DFT results

[r2SCAN] YWN3 [R3c], Se incorporated on the N sublattice (Se_N), 1 out of 24: unit-cell parameter a = 5.587 Å, lattice parameter c = 14.04 Å, mean dopant–nearest-neighbour distance = 2.496 Å, relative change in mean atomic volume = 5.754 %
[r2SCAN] YSc2InN4 [C2/m], Zr incorporated on the Y sublattice (Zr_Y), 1 out of 4: unit-cell parameter a = 10.33 Å, unit-cell parameter b = 4.631 Å, lattice parameter c = 9.254 Å, ⟨d⟩ from the doped site to its 6 NNs = 2.252 Å, relative change in mean atomic volume = -1.466 %
[r2SCAN] ScGeO [P4/nmm]: unit-cell parameter a = 3.710 Å, lattice parameter c = 6.814 Å, mass per unit volume = 4.731 g/cm³, average nearest-neighbor distance ⟨dNN⟩ = 2.266 Å, smallest interatomic separation = 2.087 Å
[HSE06] CrVO4-type indium vanadate, Al incorporated on the vanadium sublattice (Al_V), 1 out of 6: unit-cell parameter a = 5.708 Å, unit-cell parameter b = 8.599 Å, lattice parameter c = 6.640 Å, ⟨d⟩ from the doped site to its 4 NNs = 1.765 Å, relative change in mean atomic volume = -0.291 %
[HSE06] BaVO3Cl [Pnma], S incorporated on the Cl sublattice (S_Cl), 1 out of 8: unit-cell parameter a = 10.57 Å, unit-cell parameter b = 5.254 Å, lattice parameter c = 7.455 Å, ⟨d⟩ from the doped site to its 6 NNs = 3.097 Å, relative change in mean atomic volume = 0.315 %
[r2SCAN] NbIr [Pmma], Pt incorporated on the Nb sublattice (Pt_Nb) (site 2 of 2), 1 out of 12: unit-cell parameter a = 13.72 Å, unit-cell parameter b = 2.843 Å, lattice parameter c = 4.837 Å, ⟨d⟩ from the doped site to its 12 NNs = 2.797 Å, relative change in mean atomic volume = -0.888 %
[r2SCAN] ordered In0.5Ga0.5N [P-4m2]: unit-cell parameter a = 3.342 Å, lattice parameter c = 9.570 Å
[r2SCAN] AcZn2PN4 [I-42m], O incorporated on the N sublattice (O_N), 1 out of 16: unit-cell parameter a = 5.340 Å, lattice parameter c = 7.088 Å, mean dopant–nearest-neighbour distance = 1.628 Å, relative change in mean atomic volume = 1.231 %
[r2SCAN] RhPt2Zn4 [I4/mmm], Al incorporated on the Zn sublattice (Al_Zn), 12.5% Al substitution: unit-cell parameter a = 5.775 Å, lattice parameter c = 6.399 Å, ⟨d⟩ from the doped site to its 12 NNs = 2.779 Å, relative change in mean atomic volume = 0.104 %
[PBEsol] Rb3K2CuSb2 [R3m]: unit-cell parameter a = 12.02 Å, lattice parameter c = 28.08 Å
[r2SCAN] MnCr2Se4 [Fd-3m]: unit-cell parameter a = 10.66 Å
[PBEsol] zircon-type ytterbium orthovanadate: unit-cell parameter a = 7.048 Å, lattice parameter c = 6.198 Å, mass per unit volume = 6.213 g/cm³, average nearest-neighbor distance ⟨dNN⟩ = 1.798 Å, smallest interatomic separation = 1.706 Å [observed: a = 7.04, c = 6.23 Å (diffraction)]